DFT results

Within PBEsol, Mo2CuAl [I4/mmm, tetragonal] is found to have a volume of 14 Å³/atom. In experiments on unstrained MgAu2F8 (P21/c), the volume is 14.02 Å³/atom (diffraction). MgAu2F8 [C2/m, monoclinic] (ε_biax = -4.5% in the (001) plane) was studied in rVV10, where its volume equals 13 Å³/atom.